{"compound": "WMoMnB2", "space_group": "Cmmm", "method": "PBEsol", "lattice constant a [Å]": 8.114, "lattice constant b [Å]": 8.129, "lattice constant c [Å]": 3.147, "density [g/cm³]": 11.40, "mean distance to the nearest neighbour [Å]": 2.128, "shortest distance from Mo to its first shell of neighbours [Å]": 2.307}
{"compound": "hexagonal La3MnBi5", "space_group": "P63/mcm", "method": "PBE", "lattice constant a [Å]": 9.758, "lattice constant c [Å]": 6.612, "experimental value": "a = 9.714, c = 6.488 Å (193 K, diffraction)"}
{"compound": "monoclinic Y3Sc4N7", "space_group": "C2/m", "method": "r²SCAN", "lattice constant a [Å]": 14.48, "lattice constant b [Å]": 3.303, "lattice constant c [Å]": 8.119, "density [g/cm³]": 5.027, "mean distance to the nearest neighbour [Å]": 2.295, "β of the conventional cell [°]": 112.1}
{"compound": "trigonal HfMo5CN5", "space_group": "P3m1", "system": "(11-20) in-plane biaxial strain of -4.5%", "method": "r²SCAN", "lattice constant a [Å]": 2.826, "lattice constant c [Å]": 16.35, "density [g/cm³]": 10.44, "mean distance to the nearest neighbour [Å]": 2.135, "shortest distance from C to its first shell of neighbours [Å]": 2.134, "longest distance from C to its first shell of neighbours [Å]": 2.151}
{"compound": "Ti2NbC2N", "space_group": "I4mm", "method": "PBEsol", "lattice constant a [Å]": 3.062, "lattice constant c [Å]": 12.96, "density [g/cm³]": 6.195, "mean distance to the nearest neighbour [Å]": 2.116, "shortest distance from N to its first shell of neighbours [Å]": 2.095, "longest distance from N to its first shell of neighbours [Å]": 2.211}
{"compound": "rhombohedral Ti2Nb3N5", "space_group": "R-3m", "system": "(11-20) in-plane biaxial strain of -0.5%", "method": "PBE", "lattice constant a [Å]": 3.053, "lattice constant c [Å]": 37.93, "density [g/cm³]": 7.198, "mean distance to the nearest neighbour [Å]": 2.147, "shortest distance from N to its first shell of neighbours [Å]": 2.107, "longest distance from N to its first shell of neighbours [Å]": 2.214}
{"compound": "C54 TiGe2", "space_group": "Fddd", "method": "PBE", "lattice constant a [Å]": 5.071, "lattice constant b [Å]": 8.660, "lattice constant c [Å]": 8.832, "density [g/cm³]": 6.614, "mean distance to the nearest neighbour [Å]": 2.642, "shortest distance from Ti to another atom [Å]": 2.642, "experimental value": "a = 8.618, b = 5.037, c = 8.796 Å (powder XRD, on the paper's own axes), density = 6.69 g/cm³ (TiSi2 type, X-ray)"}
{"compound": "cubic CdS", "space_group": "F-43m", "system": "at 4 gigapascals", "method": "PBEsol", "lattice constant a [Å]": 5.724, "density [g/cm³]": 5.117, "mean distance to the nearest neighbour [Å]": 2.479, "shortest distance from Cd to its first shell of neighbours [Å]": 2.479, "longest distance from Cd to its first shell of neighbours [Å]": 2.479, "change in volume [%]": -5.584, "experimental value": "CdS (F-43m) at ambient pressure: a = 5.818 Å; CdS (hawleyite, F-43m) at ambient pressure: density = 4.835 g/cm³ (X-ray density)"}
{"compound": "orthorhombic V8CrAu2Al", "space_group": "Pmmm", "method": "PBE", "lattice constant a [Å]": 4.829, "lattice constant b [Å]": 4.834, "lattice constant c [Å]": 14.49}
{"compound": "rhombohedral AuAlI4", "space_group": "R-3m", "system": "at 2 gigapascals", "method": "PBE+D3(BJ)", "lattice constant a [Å]": 4.023, "lattice constant c [Å]": 37.40, "density [g/cm³]": 6.953, "mean distance to the nearest neighbour [Å]": 2.870, "shortest distance from Al to its first shell of neighbours [Å]": 2.849, "longest distance from Al to its first shell of neighbours [Å]": 2.849}
{"compound": "monoclinic Ta4Co7Cu", "space_group": "C2/m", "method": "PBEsol", "lattice constant a [Å]": 8.124, "lattice constant b [Å]": 4.741, "lattice constant c [Å]": 8.203, "density [g/cm³]": 13.40, "mean distance to the nearest neighbour [Å]": 2.472, "β of the conventional cell [°]": 109.7}
{"compound": "orthorhombic ErCr3B3C", "space_group": "Cmcm", "method": "PBE", "lattice constant a [Å]": 2.967, "lattice constant b [Å]": 11.41, "lattice constant c [Å]": 9.458}
{"compound": "hexagonal SmFe5In", "space_group": "P63/mmc", "method": "PBE", "lattice constant a [Å]": 5.007, "lattice constant c [Å]": 20.08}
{"compound": "NaCuSe", "space_group": "P4/nmm", "system": "+1.6% biaxial strain in the (110) plane", "method": "PBE", "lattice constant a [Å]": 4.108, "lattice constant c [Å]": 7.008, "density [g/cm³]": 4.651, "mean distance to the nearest neighbour [Å]": 2.704, "shortest distance from Se to its first shell of neighbours [Å]": 2.570, "longest distance from Se to its first shell of neighbours [Å]": 2.570, "experimental value": "unstrained NaCuSe (P4/nmm): a = 4.1, c = 6.82 Å (diffraction)"}
{"compound": "trigonal Cd3SSe2", "space_group": "P-3m1", "system": "at 3 gigapascals", "method": "PBEsol", "lattice constant a [Å]": 3.871, "lattice constant c [Å]": 9.504, "density [g/cm³]": 7.099, "mean distance to the nearest neighbour [Å]": 2.728, "mean distance from the Cd site to its 6 nearest neighbours [Å]": 2.740}
{"compound": "trigonal TiS2", "space_group": "P-3m1", "method": "PBE+D3(BJ)", "lattice constant a [Å]": 3.357, "lattice constant c [Å]": 5.517, "density [g/cm³]": 3.453, "mean distance to the nearest neighbour [Å]": 2.409, "experimental value": "a = 3.408, c = 5.701 Å (CdI2 type), density = 3.22 g/cm³ (293 K)"}